DFT results

At the PBE+D3(BJ) level, ZrPtS4 (P2/m) (-3% biaxial strain in the (100) plane, other dimensions held) (remark: doubtful) shows a mean electron effective mass of 0.62 electron masses.

As measured, unstrained InGaZnO4 (R-3m) has an electron mass of 0.2 m_e (Seebeck coefficient against carrier density). At the RPBE level, InGaZnO4 (R3m, #160) (-0.8% biaxial strain in the (0001) plane) shows a mean electron effective mass of 0.20 electron masses.

At the GLLB-SC level, PbSi2N4 (Cc, #9) shows a mean electron effective mass of 0.26 electron masses.

At the PBE+D3(BJ) level, ordered GaTe0.5Se0.25S0.25 (P3m1, #156) (remark: doubtful: the gap is so narrow that the bands may be inverted) shows a mean electron effective mass of 0.11 electron masses.

According to PBEsol, Lu4Ag2LiCuS8 (Cm, #8) (-2.25% biaxial strain in the (001) plane) (remark: doubtful) has a mean electron effective mass of 0.89 electron masses.

According to LDA, ordered YSc0.5In0.5N2 (R3m, #160) has a mean electron effective mass of 0.37 electron masses.

At the SCAN level, GeSiO4 (F-43m) shows a mean electron effective mass of 0.48 electron masses.

At the PBEsol level, beta-TaNO (P21/c, #14) shows a mean electron effective mass of 0.79 electron masses.

At the vdW-DF-C09 level, ordered Cd0.5Zn0.5HF (Cmmm, #65) shows a mean electron effective mass of 0.33 electron masses.

At the PBE level, ordered In0.25Al0.75P0.5As0.5 (Pmm2, #25) (+0.8% uniaxial strain along [100]) shows a mean electron effective mass of 0.31 electron masses.

At the AM05 level, ordered Cd0.5Hg0.5S (Cm, #8) (-1% uniaxial strain along [100]) shows a mean electron effective mass of 0.06 electron masses.

According to GLLB-SC, ordered Ge1.5Si1.5N4 (P-6, #174) (+3.6% biaxial strain in the (0001) plane) has a mean electron effective mass of 0.32 electron masses.

According to PBEsol, ordered Mg0.4Zn0.6O (I-4m2, #119) (-0.75% uniaxial strain along [001]) (remark: doubtful: the differences between the cells may be largely numerical noise or rounding) has a mean electron effective mass of 0.24 electron masses.

At the LDA level, Sr2ZrSnO6 (I4/m, #87) shows a mean electron effective mass of 0.51 electron masses.

At the LDA level, ordered W0.5Mo0.5O3 (Pm, #6) (-1% biaxial strain in the (001) plane) (remark: doubtful) shows a mean electron effective mass of 0.54 electron masses.

According to PBE, M'-YTaO4 (P2/c, #13) has a mean electron effective mass of 1.72 electron masses.

At the PBEsol level, a two-dimensional crystal of ordered MoSe0.5S1.5 (+0.8% uniaxial strain along a shortest lattice vector) shows a mean electron effective mass of 0.49 electron masses.

According to LDA, In5AlP6 (Pm, #6) has a mean electron effective mass of 0.06 electron masses.

At the PBE level, WMo2S4Se2 (P3m1, #156) shows a mean electron effective mass of 0.63 electron masses.

According to optB88-vdW, MgAg2SiS4 (Aem2) has a mean electron effective mass of 0.22 electron masses.

According to PBE, SnSiO4 (Pmma) has a mean electron effective mass of 0.50 electron masses.

According to PBEsol, Zn6S2Se3Te (Cm, #8) has a mean electron effective mass of 0.11 electron masses.

At the PBEsol level, MgLaYO4 (I4mm) shows a mean electron effective mass of 0.53 electron masses.

According to LDA+SOC, ordered GaP0.5As0.5 (Pmn21, #31) has a mean electron effective mass of 0.06 electron masses.